Calculated properties

Calculations on cesium sodium arsenide (CsNa₂As) in Fm3̄m with DFT-PBEsol yield a mean atomic volume of 28.1 Å3/atom.
Calculations on the In-Cu compound InCu in P6₃/mmc (pressurized to 5 GPa) with SOGGA yield a mean atomic volume of 17.2 Å3/atom.
When unstrained Au (Fm-3m) is measured, the volume is 16.96 Å³/atom (diffraction). Calculations on face-centered cubic Au (under uniaxial strain of +0.75% in the [111] direction) with r²SCAN+D4 (remark: doubtful: the k-mesh, or the interpolation on it, may be too coarse) yield a mean atomic volume of 17.4 Å3/atom.
Calculations on Cu₂GeMgSeTe₃ in Cm with DFT-PBEsol yield a G_Hill of 20.33 GPa, a Hill-averaged Young's modulus of 54.20 GPa, a highest Gamma-point phonon wavenumber of the calculated cell of 270.9 cm^-1, a MgCu₂GeSe₄–MgCu₂GeTe₄ mixing energy (I4̄2m endmembers as reference) of 7.277 meV/atom, a Voigt-Reuss-Hill Poisson ratio ν_VRH of 0.333 and a polycrystalline longitudinal sound velocity of 3.879 km s⁻¹.
Calculations on potassium gold fluoride (KAuF₆) in R3̄ with r²SCAN+D3(BJ)-ATM yield a static dielectric constant κ of 4.9.
Calculations on the Ca-Zr-Ti-Pt compound CaZrTiPt₂ in I4̄m2 with DFT-PBEsol yield a K_0 of 119 GPa.
With DFT-PBEsol, we obtain for platinum nickel germanide (PtNi₃Ge₂) in P4mm a K_0 of 198 GPa.
Calculations on SrMg2SbBi in P3m1 with DFT-r2SCAN yield a ΔE_f of -0.85 eV per atom.
Experimentally, Si0.5Ge0.5 (alloy, amorphous) has an optical gap of 1.45 eV (film, hydrogenated a-Si,Ge:H, about 50 at.% Ge, glow discharge, Tauc plot). Calculations on ordered Si₀.₅Ge₀.₅ in Imm2 with DFT-r2SCAN yield a calculated bandgap of 0.21 eV.
With DFT-HSE06, we obtain for Hg₂SeTe₂Zn in Imm2 a ΔE_f of -0.41 eV per atom.
When Ni2Si (P63/mmc) is measured, the volume is 10.22 Å³/atom (diffraction). With DFT-r2SCAN, we obtain for Ni2Si in Fm-3m a mean atomic volume of 12.1 Å3/atom.
With DFT-HSE06, we obtain for cesium potassium zirconium fluoride (CsKZrF₆) in P312 a calculated minimum vertical band gap of 8.877 eV.
Calculations on ordered Rb₀.₅Cs₀.₅IO₃ in Pm with LAK (remark: doubtful: it includes the strain energy of another functional's geometry) yield a ΔE_f of -1.20 eV per atom.
Calculations on Eu₂O₂Se in P3̄m1 with SCAN+rVV10 yield a total magnetic moment per atom of 2.40 μB/atom.
Calculations on magnesium calcium telluride (MgCaTe₂) in P4/mmm with AFQMC yield a cohesive energy of the solid of 3.432 eV per atom.
With SG4, we obtain for ordered MgSnP₁.₅Sb₀.₅ in C2 an average electron effective mass of 0.12 m_0.
With DFT-HSE06, we obtain for GeLi₂Se₃ in Imm2 (under biaxial strain of -1% in the (001) plane) a mean atomic volume of 23.4 Å3/atom.
With r²SCANh, we obtain for gadolinium vanadium oxide (GdVO₄) in P4/nbm a calculated bandgap of 3.49 eV.
With SevenNet-l3i5 (machine-learned potential), we obtain for calcium rhodium nickel germanide (CaRhNiGe₂) in I4̄m2 (remark: without LO-TO splitting) a highest Γ-point phonon frequency of 246 cm^-1.
Calculations on the Mg-Ag-Al compound MgAgAl in Cmcm (lattice parameters set to MgCuAl values) with DFT-HSE06 yield a calculated bandgap of 0.00 eV.
Calculations on cesium gold copper arsenide (Cs₄AuCuAs₂) in C2/m with DFT-PBEsol yield an average electron effective mass of 0.39 m_0.
Calculations on C₅Si₂TiW₂ in R3m with DFT-HSE06 yield a mean atomic volume of 11.8 Å3/atom.
With DFT (LDA), we obtain for the Cr-In compound CrIn₄ in Im3̄m (remark: without LO-TO splitting) a highest Γ-point phonon frequency of 279 cm^-1.
With DFT (LDA), we obtain for vanadium niobium carbide (V₄NbC₄) in I4/m an average DOS within approximately ±0.2 eV of the Fermi level of 0.701 states/eV per atom.